{"formula": "Th3P4-type Np3As4", "xc": "PBE", "ρ [g cm⁻³]": 10.90, "formation energy with respect to competing phases [meV/atom]": -6, "cohesive energy (E_coh) [eV atom⁻¹]": 4.57, "electronic DOS g(EF) [per eV per atom]": 2.46}
{"formula": "Tl2CaSnTe4", "sg": "I-42m", "xc": "HSE06", "computed band gap [eV]": 0.89}
{"formula": "2H-LiTaS2", "sg": "P63/mmc", "xc": "r2SCAN", "ρ [g cm⁻³]": 6.65, "cohesive energy (E_coh) [eV atom⁻¹]": 5.27}
{"formula": "BeHfF6", "sg": "Fm-3m", "xc": "PBE0", "computed smallest direct gap [eV]": 10.47, "ρ [g cm⁻³]": 4.75, "formation energy with respect to competing phases [meV/atom]": 114}
{"formula": "ZrSeS", "sg": "P3m1, #156", "xc": "diffusion Monte Carlo on cohesion (with LDA's fixed nodes)", "diffusion Monte Carlo cohesive energy [eV atom⁻¹]": 5.53}
{"formula": "Gd2CoAl3", "sg": "P63/mmc, #194", "xc": "r2SCAN", "magnetic moment per atom [μB/atom]": 2.37}
{"formula": "KCuTiSe3", "sg": "Cmcm, #63", "xc": "PBE", "computed band gap [eV]": 0.00}
{"formula": "scheelite-type ZrSiO4", "xc": "evGW0 from r²SCAN", "minimum direct band gap (evGW0) [eV]": 7.13}
{"formula": "Heusler-type Mn3Si", "xc": "r2SCAN", "magnetic moment per atom [μB/atom]": 0.25}
{"formula": "LiSiBO4", "sg": "I-4", "xc": "r2SCAN", "magnetic moment per atom [μB/atom]": 0.00}
{"formula": "MgRh3H4", "sg": "P4/mmm, #123", "xc": "r2SCAN", "ΔHf [eV atom⁻¹]": -0.13}
{"formula": "CeBC", "sg": "Cmcm", "xc": "r2SCAN", "cell volume per atom [Å3/atom]": 13.6}
{"formula": "Cu2TiF7", "sg": "P21", "xc": "r²SCAN+U", "largest atomic magnetic moment [Bohr magnetons]": 0.47, "magnetisation μ0M [T]": 0.09, "absolute value of the spin polarization at EF [%]": 100, "energy change from FM to the most stable non-FM ordering [meV per magnetic atom]": 22.1}
{"formula": "berlinite-type GaPO4", "xc": "PBE", "ΔHf [eV atom⁻¹]": -2.09, "experiment": "formation enthalpy = -1413 kJ/mol (trigonal)"}
{"formula": "Cu3AsS4", "sg": "I-42m", "case": "compare: mixture", "xc": "RPBE", "RPBE equilibrium volume [Å3/atom]": 19.48, "E_form (GGA-RPBE) [eV atom⁻¹]": -0.143, "experiment": "Cu3AsS4 (Pmn21): volume = 18.37 Å³/atom (diffraction); Cu3AsS4 (enargite, Pmn21): formation enthalpy = -179 kJ/mol (298.15 K)"}
{"formula": "Na4SnO3", "sg": "Cc, #9", "xc": "PBE", "ΔHf [eV atom⁻¹]": -1.34}